Computed values

compound & space group & system & method & remark & result & observed \\
\hline
simple cubic Bi & Pm-3m & - & PBEsol+D3(BJ) & - & atomic volume 32.1 Å³ per atom & Bi (R-3m): volume = 35.07 Å³/atom (78 K, diffraction) \\
NbOCl$_3$ & P4$_2$/mnm & at p = 4.5 GPa & rev-vdW-DF2 & - & atomic volume 19.5 Å³ per atom & NbOCl3 (P42/mnm) at ambient pressure: volume = 23.40 Å³/atom (diffraction) \\
Sn$_3$Al & P4/mmm & - & r²SCAN & doubtful: the cell's symmetry or starting geometry may have kept it from a lower structure & DOS within ~0.2 eV of E$_F$ 0.489 states/eV per atom; Fermi velocity averaged over the Fermi surface 11.38 10⁵ m/s & - \\
Hf4ZrSe10 & P-3m1 & - & PBE & doubtful: it includes the strain energy of another functional's geometry & formation enthalpy -1.36 eV atom⁻¹ & - \\
HfVC & Pnma & - & PBEsol & - & atomic volume 13.5 Å³ per atom & - \\
vacancy-ordered double perovskite Rb$_2$TeCl$_6$ & - & - & rSCAN & - & calculated smallest valence-to-conduction band gap at the same k-point 2.997 eV & - \\
RbGaCuN$_2$ & P$\bar{4}$m2 & [001] axis strained uniaxially by +1% & PET-OMat-S (machine-learned potential) & - & atomic volume 17.9 Å³ per atom & - \\
InB$_7$P$_8$ & Pmm2 & at p = 1.5 GPa & PBE+D3(BJ) & - & atomic volume 15.8 Å³ per atom & - \\
RhCu2Al6 & C2/m & +2% uniaxial strain along [100] & PBE & - & longest Al–X distance (X = first-shell neighbor) 3.068 Å; mean transverse normal strain -0.567 % & - \\
SrCa3Zn2N4 & Amm2 & +0.75% biaxial strain in the (001) plane & PBEsol & - & atomic volume 16.7 Å³ per atom & - \\
tetragonal BaTiO$_3$ & - & +1% (110) biaxial strain & rigid-ion Morse (force field) & doubtful & energy relative to the unstrained structure 2.715 meV/atom; ⟨σ$_∥$⟩ (tension positive) 3.342 GPa & - \\
HgMnSSe & R3m & - & PBE+rVV10L & - & total magnetic moment per atom 0.00 Bohr magnetons per atom & - \\
B1 ZnO & - & +3% (001) biaxial strain & PBE+D3(BJ) & - & energy relative to the unstrained structure 10.93 meV/atom; ⟨σ$_∥$⟩ (tension positive) 5.472 GPa & - \\
WTiS4 & Imma & at 20 GPa & r2SCAN+SOC & doubtful: the average over energy may be far from the value at the Fermi level itself, and can even change the other way & DOS within ~0.4 eV of E$_F$ 0.410 states/eV per atom & - \\
MoFe2B4 & Immm & - & PET-OMat-S (machine-learned potential) & - & atomic volume 8.3 Å³ per atom & volume = 8.47 Å³/atom (diffraction) \\
CaCdPI & Pmm2 & at p = 1 GPa & r²SCAN & - & atomic volume 35.2 Å³ per atom & - \\